{"formula": "FeNiAs", "sg": "No. 189", "xc": "r2SCAN", "remark": "not the ground state", "density of states within about 0.4 eV of the Fermi energy [states/eV per atom]": 0.598, "spin polarisation in the vicinity of the Fermi level [%]": -27.45, "highest spin moment of any atom [μ_B]": 2.893}
{"formula": "CsYSnCl6", "sg": "No. 149", "case": "-2.25% biaxial strain in the (0001) plane, other dimensions held", "xc": "rVV10", "calculated band gap [eV]": 3.85}
{"formula": "GaAl3N4", "sg": "No. 156", "case": "+0.75% uniaxial strain along [0001]", "xc": "CHGNet 0.3.0 (machine-learned potential)", "ΔE vs. the undeformed cell [meV per atom]": 0.453, "stress along the uniaxial loading direction (positive for tension) [GPa]": 1.815}
{"formula": "In3AlSb2As2", "sg": "No. 5", "case": "at 2 GPa", "xc": "DD-r2SCANH+SOC", "calculated smallest valence-to-conduction band gap at the same k-point [eV]": 0.938}
{"formula": "Sr6ZrO8", "sg": "No. 225", "case": "at 8 GPa", "xc": "vdW-DF", "volume [Å^3/atom]": 16.9}
{"formula": "RbSrCO3F", "sg": "No. 187", "xc": "HSE06@PBE", "calculated band gap [eV]": 5.99}
{"formula": "Ba2NbO4", "sg": "No. 139", "xc": "PBEsol", "bulk modulus B0 [GPa]": 126}
{"formula": "SrAl2C2", "sg": "No. 164", "case": "+2.4% biaxial strain in the (0001) plane", "xc": "WC", "ΔE vs. the undeformed cell [meV per atom]": 14.07, "mean in-plane stress (negative in compression) [GPa]": 6.299}
{"formula": "BeCdSe2", "sg": "Pmn21", "xc": "evGW0@r2SCAN", "calculated smallest valence-to-conduction band gap at the same k-point [eV]": 2.829}
{"formula": "AsPTe3", "sg": "No. 8", "xc": "rVV10", "calculated band gap [eV]": 0.21}
{"formula": "cubic BaZrO3", "sg": "Pm-3m", "case": "+1% uniaxial strain along [001]", "xc": "optB88-vdW", "ΔE vs. the undeformed cell [meV per atom]": 1.232, "stress along the uniaxial loading direction (positive for tension) [GPa]": 2.566}
{"formula": "kesterite-type CZGeS", "xc": "HSE06", "heat of formation [eV/atom]": -0.59}
{"formula": "BiMoN3", "sg": "No. 63", "xc": "PET-OMat-S (machine-learned potential)", "remark": "without LO-TO splitting", "highest phonon wavenumber at q = 0 (without LO–TO splitting) [cm-1]": 842}
{"formula": "Sc2InAl3As6", "sg": "No. 6", "xc": "PET-OMat-S (machine-learned potential)", "heat of formation [eV/atom]": -0.49}
{"formula": "LuAuOSe", "sg": "No. 67", "xc": "rMS-RPBEl", "average electron effective mass [m_0]": 0.87}
{"formula": "Mg3BN3", "sg": "P4/mmm", "case": "+2.4% shear strain between [110] and [001]", "xc": "PBE0", "calculated smallest valence-to-conduction band gap at the same k-point [eV]": 2.237}
{"formula": "Li2ReBr6", "sg": "R-3", "xc": "PBEsol", "remark": "not the ground state; doubtful: it includes the strain energy of another functional's geometry", "heat of formation [eV/atom]": -1.03}
{"formula": "TiIrRhIn", "sg": "No. 119", "case": "+1% biaxial strain in the (001) plane", "xc": "PBEsol", "lowest optical phonon frequency at Γ (imaginary shown as negative) [cm-1]": 136.8}
{"formula": "GaAl2P3", "sg": "P3m1", "case": "-2.4% uniaxial strain along [0001]", "xc": "GFN1-xTB (tight binding)", "volume [Å^3/atom]": 21.5}
{"formula": "Sr2CuZnO4", "sg": "No. 123", "xc": "r2SCAN+D4", "volume [Å^3/atom]": 15.7}
{"formula": "Ni2Cu3Al2", "sg": "C2/m", "xc": "PBEsol", "density of states within about 0.4 eV of the Fermi energy [states/eV per atom]": 0.417, "shear modulus (VRH average) [GPa]": 62.49, "Young's modulus E in the Hill approximation [GPa]": 166.7, "ω_max(Γ) of the simulation cell [cm-1]": 377.1, "polycrystalline Poisson's ratio ν (Hill average)": 0.334, "polycrystalline longitudinal elastic wave velocity vl [km/s]": 5.827}
{"formula": "ScRuRhGa", "sg": "No. 216", "xc": "PBEsol", "lowest optical phonon frequency at Γ (imaginary shown as negative) [cm-1]": 170.1}
{"formula": "HfIrCu", "sg": "No. 63", "xc": "PBEsol", "ΘD (elastic) [K]": 291.7}
{"formula": "gamma-GaSe", "sg": "R3m", "case": "+1.6% uniaxial strain along [11-20]", "xc": "HSE06+D3", "calculated band gap [eV]": 1.75, "experiment": "unstrained GaSe (R3m): band gap 2.0 eV"}